DFT results

Task: estimate the r2SCAN result for the (110) face of IrCo₂Ni (Pmmm) (4.2 Å thick film) (remark: not the ground state; doubtful: it includes the strain energy of another functional's geometry).
Answer: specific surface energy 2.11 J/m2

Task: estimate the HSE06@PBE result for the (110) face of MgHfN₂ (I-42d) (5.1 Å thick film).
Answer: calculated direct band gap 2.260 eV

Task: estimate the PBEsol result for the (010) face of Ta₃CN₂ (Amm2) (18.3 Å thick film).
Answer: specific surface energy 3.50 J/m2

Task: estimate the PBEsol result for SnGe (P6₃mc).
Answer: density of states within about 0.4 eV of the Fermi energy 0.086 states/eV per atom

Task: estimate the PBE+D3(BJ) result for the neutral Ti vacancy (V(Ti)) in TiSnTe₄ (P2/m) (periodic cell with 24 atoms).
Answer: density of states within about 0.4 eV of the Fermi energy 0.635 states/eV per atom

Task: estimate the PBEsol result for the (100) face of FeSnAs (Pmn2₁) (6.0 Å thick film) (remark: doubtful).
Answer: workfunction 4.30 eV

Q: What does PBEsol give for a (100) film of NiSi (about 8 Å thick)?
A: The density of states within about 0.2 eV of the Fermi energy is 0.546 states/eV per atom.

Q: What does PBE give for the (100) face of HfSi₂ (Fddd) (6.3 Å thick film)?
A: The mean nearest-neighbor separation is 2.569 Å, the slab thickness between the outermost nuclei is 5.000 Å and the shortest interatomic distance d_min is 2.501 Å.

Q: What does PBEsol give for Na₂CrO₄ (Cmcm)?
A: The formation energy is -1.98 eV atom⁻¹.
As measured, it has a formation enthalpy of -1333 kJ/mol, or -1.974 eV/atom (298.15 K, quoted from Nelson).

Q: What does PET-OMat-S (machine-learned potential) give for Pd on the Ag site (Pd(Ag)) (site 1 of 2) in orthorhombic Ag₃Sn (sublattice concentration 1/24)?
A: The substitution energy E_sub is -0.70 eV.

Q: What does PBEsol+U give for N on the O site (N(O)) (next to 1 Hf and 1 Ti) in HfGeTi₂O₈ (P3) (4.17% N substitution) (remark: doubtful: the run may have ended in a false, metastable or unconverged electronic or spin state)?
A: The calculated E_LUMO − E_HOMO is 0.000 eV.

Q: What does LDA give for the (100) face of CaZn₂Ge₂ (P4/nmm) (4.2 Å thick film)?
A: The workfunction is 4.25 eV.

Task: estimate the LAK result for the neutral Na vacancy (V(Na)) in NaAg₂ (Fd-3m) (periodic cell with 24 atoms).
Answer: density of states within about 0.4 eV of the Fermi energy 0.268 states/eV per atom

Task: estimate the r2SCAN result for Nb on the Ti site (Nb(Ti)) (site 3 of 3) in TiSiC₂ (P3m1) (sublattice concentration 1/9).
Answer: unit cell dimension a 3.196 Å, cell parameter along the c axis 15.99 Å, average of the 4 shortest interatomic distances from the doping site 2.030 Å and ΔV/V (per-atom volumes) 0.654 %

Q: What does PBEsol give for SiCO₄ (P1) (remark: doubtful)?
A: The harmonic average of the effective mass of holes over crystal directions is 4.000 m_e.

Task: estimate the PET-OMat-S (machine-learned potential) result for Hf₄AuZn (C2/m).
Answer: atomic volume 20.2 Å3/atom

Q: What does LDA give for the (001) surface of rutile MgF2 (P42/mnm) (6.0 Å film)?
A: The E_vac − E_VBM is 8.52 eV.

Task: estimate the r2SCAN result for the (0001) face of beta-Si₃N₄ (P6₃/m) (7.3 Å thick film).
Answer: E_vac − E_CBM 3.71 eV
As measured, Si3N4 (amorphous) has an electron affinity of 2.1 eV.

Task: estimate the r2SCAN result for the (10-10) face of GaN (11.0 Å thick film).
Answer: E_vac − E_VBM 5.87 eV
In experiments on GaN (P63mc), the ionisation energy is 7.5 eV (p-type; sum of electron affinity and band gap).

Q: What does PW91 give for the (10-10) face of KAgBr₂ (P-3m1) (11.0 Å thick film)?
A: The specific surface energy is 0.14 J/m2.

Task: estimate the PBE result for Bi on the Se site (Bi(Se)) in Cu₂AlGaSe₄ (I-4) (sublattice concentration 1/16).
Answer: unit cell dimension a 5.678 Å, cell parameter along the c axis 11.37 Å, average of the 4 shortest interatomic distances from the doping site 2.661 Å and ΔV/V (per-atom volumes) 2.155 %

Q: What does rev-vdW-DF2 give for an isolated sheet of SnGeS₃ (P2₁/c) (1 monolayer)?
A: The mean nearest-neighbor separation is 2.314 Å, the thickness d from the bottommost to the topmost atom is 7.407 Å, the unit cell dimension a is 6.838 Å and the b is 10.21 Å.

Task: estimate the PBE result for Cd substituting for Ge in Ni2Ge (P63/mmc) (25% Cd).
Answer: density of states within about 0.4 eV of the Fermi energy 0.658 states/eV per atom

Task: estimate the MACE-MPA-0 (machine-learned potential) result for the (0001) face of LiFe₆Ge₄ (R-3m) (19.2 Å thick film).
Answer: specific surface energy 1.42 J/m2